HSE06+D3 gives cubic Kr in Fm-3m (at 4 GPa) a unit cell dimension a of 5.124 Å, a D$_{calc}$ of 4.138 g/cc and a ⟨d$_{NN}$⟩ of 3.623 Å. In experiments on Kr (solid, Fm-3m) at ambient pressure, the density is 2.82 g/cm³ (116 K, at the melting point).

r2SCAN gives Sc2TaNbO8 in Pnc2 (at 4 GPa) a unit cell dimension a of 5.001 Å, a length of lattice vector b of 4.502 Å, a cell parameter along the c axis of 12.12 Å, a D$_{calc}$ of 5.982 g/cc, a ⟨d$_{NN}$⟩ of 1.959 Å and a minimum first-shell distance around O of 1.887 Å.

r2SCAN predicts that tetragonal Pt$_2$SSe in P-4m2 has a unit cell dimension a of 3.581 Å, a cell parameter along the c axis of 6.279 Å, a D$_{calc}$ of 10.34 g/cc and a ⟨d$_{NN}$⟩ of 2.361 Å.

r2SCAN+D3(BJ) gives monoclinic GaSeBr$_7$ in Pc (uniaxially strained by +2% along [100]) a unit cell dimension a of 6.684 Å, a length of lattice vector b of 6.539 Å, a cell parameter along the c axis of 14.28 Å, a D$_{calc}$ of 3.860 g/cc, a ⟨d$_{NN}$⟩ of 2.338 Å and a minimum first-shell distance around Br of 2.326 Å. As measured, GaSeBr7 (Pc) has c = 14.316 Å (single crystal, 208 K, single-crystal X-ray diffraction, on the paper's own axes).

PBEsol predicts that trigonal Zn$_4$CdMgTe$_6$ in P3m1 has a unit cell dimension a of 4.364 Å, a cell parameter along the c axis of 21.71 Å, a D$_{calc}$ of 5.398 g/cc and a ⟨d$_{NN}$⟩ of 2.657 Å.

rev-vdW-DF2 predicts that rhombohedral Bi$_2$S$_2$Se in R-3m has a unit cell dimension a of 4.086 Å, a cell parameter along the c axis of 28.11 Å, a D$_{calc}$ of 6.876 g/cc and a ⟨d$_{NN}$⟩ of 2.820 Å.

HSE06 predicts that CsAlAsH in P3m1 (+2.4% biaxial strain in the (0001) plane) has a unit cell dimension a of 4.244 Å, a cell parameter along the c axis of 6.566 Å, a D$_{calc}$ of 3.823 g/cc, a ⟨d$_{NN}$⟩ of 2.165 Å, a minimum first-shell distance around As of 2.550 Å and a maximum first-shell As–neighbour separation r$_{max}$ of 2.550 Å.

PBEsol predicts that trigonal Co$_7$Rh$_5$ in P3m1 has a unit cell dimension a of 2.595 Å, a cell parameter along the c axis of 24.66 Å, a D$_{calc}$ of 10.70 g/cc and a ⟨d$_{NN}$⟩ of 2.503 Å.

HSE06 predicts that tetragonal AgCuB$_2$Se$_4$ in I-4 (ε$_{biax}$ = +1% in the (001) plane) has a unit cell dimension a of 5.597 Å, a cell parameter along the c axis of 9.290 Å, a D$_{calc}$ of 5.808 g/cc, a ⟨d$_{NN}$⟩ of 2.196 Å, a minimum first-shell distance around Cu of 2.497 Å and a maximum first-shell Cu–neighbour separation r$_{max}$ of 2.497 Å.

PBEsol predicts that orthorhombic Ni$_2$Pd$_6$Fe in Fmmm (ε$_{biax}$ = -1.2% in the (001) plane) has a unit cell dimension a of 3.775 Å, a length of lattice vector b of 10.88 Å, a cell parameter along the c axis of 11.61 Å, a D$_{calc}$ of 11.30 g/cc, a ⟨d$_{NN}$⟩ of 2.552 Å and a minimum first-shell distance around Pd of 2.550 Å.

r2SCAN predicts that cubic Ti$_7$Te in Fm-3m (at 3 GPa) has a unit cell dimension a of 8.169 Å, a D$_{calc}$ of 5.637 g/cc, a ⟨d$_{NN}$⟩ of 2.888 Å, a minimum first-shell distance around Te of 2.888 Å, a maximum first-shell Te–neighbour separation r$_{max}$ of 2.888 Å and a volume change of -2.411 %.

r2SCAN gives Mg4Sc5Ni in P4/mmm (-1% uniaxial strain along [001]) a unit cell dimension a of 3.234 Å, a cell parameter along the c axis of 20.85 Å, a D$_{calc}$ of 2.900 g/cc, a ⟨d$_{NN}$⟩ of 3.043 Å, a minimum first-shell distance around Sc of 2.727 Å and a maximum first-shell Sc–neighbour separation r$_{max}$ of 3.238 Å.

r2SCAN predicts that orthorhombic CoMn$_5$ in Amm2 has a unit cell dimension a of 3.931 Å, a length of lattice vector b of 2.449 Å, a cell parameter along the c axis of 12.84 Å, a D$_{calc}$ of 8.966 g/cc and a ⟨d$_{NN}$⟩ of 2.416 Å.

r2SCAN+D3(BJ) gives stibnite Sb$_2$S$_3$ in Pnma (ε$_{biax}$ = +0.75% in the (100) plane) a unit cell dimension a of 11.37 Å, a length of lattice vector b of 3.864 Å, a cell parameter along the c axis of 11.23 Å, a D$_{calc}$ of 4.572 g/cc, a ⟨d$_{NN}$⟩ of 2.504 Å and a minimum first-shell distance around S of 2.465 Å. Measurements on Sb2S3 (Pnma) find a = 11.314, b = 3.837, c = 11.234 Å (X-ray diffraction, on the paper's own axes). Measurements on unstrained Sb2S3 (stibnite, Pnma) find a density of 4.63 g/cm³ (calculated from X-ray cell).

r2SCAN predicts that triclinic Al$_{11}$Cr$_4$ in P-1 has a unit cell dimension a of 5.060 Å, a length of lattice vector b of 5.107 Å, a cell parameter along the c axis of 8.922 Å, a D$_{calc}$ of 3.842 g/cc, a ⟨d$_{NN}$⟩ of 2.504 Å and a minimum first-shell distance around Cr of 2.450 Å.

r2SCAN+D3(BJ) gives TaSn3S8 in P-3m1 a unit cell dimension a of 3.587 Å, a cell parameter along the c axis of 23.74 Å, a D$_{calc}$ of 4.982 g/cc, a ⟨d$_{NN}$⟩ of 2.540 Å, a minimum first-shell distance around Ta of 2.511 Å and a maximum first-shell Ta–neighbour separation r$_{max}$ of 2.511 Å.

HSE06 gives orthorhombic NbLi$_3$S$_2$Se$_2$ in Cmm2 (ε$_{biax}$ = +1.6% in the (100) plane) a unit cell dimension a of 8.394 Å, a length of lattice vector b of 9.135 Å, a cell parameter along the c axis of 6.279 Å, a D$_{calc}$ of 2.316 g/cc, a ⟨d$_{NN}$⟩ of 2.387 Å and a minimum first-shell distance around Nb of 2.262 Å.

HSE06 gives orthorhombic CdMgSe$_2$ in Amm2 (ε$_{biax}$ = +0.5% in the (100) plane) a unit cell dimension a of 4.418 Å, a length of lattice vector b of 8.964 Å, a cell parameter along the c axis of 11.86 Å, a D$_{calc}$ of 4.167 g/cc, a ⟨d$_{NN}$⟩ of 2.599 Å and a minimum first-shell distance around Cd of 2.647 Å.

r2SCAN gives Sc5BiSe4 in Immm (-1% biaxial strain in the (001) plane) a unit cell dimension a of 3.904 Å, a length of lattice vector b of 5.544 Å, a cell parameter along the c axis of 19.83 Å, a D$_{calc}$ of 5.801 g/cc, a ⟨d$_{NN}$⟩ of 2.731 Å and a minimum first-shell distance around Bi of 2.772 Å.

r2SCAN predicts that monoclinic Al$_3$Ir$_7$ in C2/m (ε$_{biax}$ = +2% in the (010) plane) has a unit cell dimension a of 13.71 Å, a length of lattice vector b of 4.010 Å, a cell parameter along the c axis of 5.367 Å, a D$_{calc}$ of 16.64 g/cc, a ⟨d$_{NN}$⟩ of 2.526 Å and a minimum first-shell distance around Ir of 2.514 Å.

r2SCAN+D3(BJ) gives C15H30InN3O3S3 in P-1 a unit cell dimension a of 9.510 Å, a length of lattice vector b of 9.587 Å, a cell parameter along the c axis of 13.43 Å, a D$_{calc}$ of 1.577 g/cc, a ⟨d$_{NN}$⟩ of 1.180 Å and a minimum first-shell distance around O of 1.265 Å. When it is measured, a = 9.588, b = 9.74, c = 13.79 Å (single crystal, 203 K, single-crystal X-ray diffraction, on the paper's own axes).

HSE06+D3 predicts that monoclinic C$_{13}$H$_{10}$N$_4$O$_5$ in C2 (ε$_{biax}$ = +3% in the (010) plane) has a unit cell dimension a of 21.41 Å, a length of lattice vector b of 4.598 Å, a cell parameter along the c axis of 6.924 Å, a D$_{calc}$ of 1.531 g/cc, a ⟨d$_{NN}$⟩ of 1.148 Å and a minimum first-shell distance around C of 1.080 Å. As measured, C13H10N4O5 (C2) has a = 20.95, b = 4.712, c = 6.715 Å (single crystal, single-crystal X-ray diffraction, on the paper's own axes).

PBEsol predicts that orthorhombic TiHf$_2$SiO$_8$ in Cmm2 (ε$_{biax}$ = -2% in the (001) plane) has a unit cell dimension a of 6.349 Å, a length of lattice vector b of 6.400 Å, a cell parameter along the c axis of 6.124 Å, a D$_{calc}$ of 7.487 g/cc, a ⟨d$_{NN}$⟩ of 1.876 Å and a minimum first-shell distance around O of 1.792 Å.

r2SCAN gives tetragonal Ni$_{12}$Pt$_3$Fe in P4/mmm (at 6 GPa) a unit cell dimension a of 3.572 Å, a cell parameter along the c axis of 14.22 Å, a D$_{calc}$ of 12.31 g/cc, a ⟨d$_{NN}$⟩ of 2.496 Å, a minimum first-shell distance around Pt of 2.526 Å and a maximum first-shell Pt–neighbour separation r$_{max}$ of 2.561 Å.